GLLB-SC run on wurtzite BN, [1-100]–[0001] shear strain: +3% finished: calculated energy gap = 7.64 eV [experiment: unstrained BN (hexagonal, P63/mmc): band gap 6.4 eV (approximate)]
revTPSS run on cubic CaBr₂ (Fm-3m) finished: calculated energy gap = 4.13 eV
PBEsol run on hcp Sc (P6₃/mmc), at 1.5 gigapascals finished: calculated energy gap = 0.00 eV [experiment: Sc (P63/mmc) at ambient pressure: band gap 0 eV (a metal, no gap)]
HSE06@PBE run on antiperovskite Sr₃NSb finished: calculated energy gap = 1.15 eV [experiment: band gap 1.15 eV (powder, diffuse reflectance)]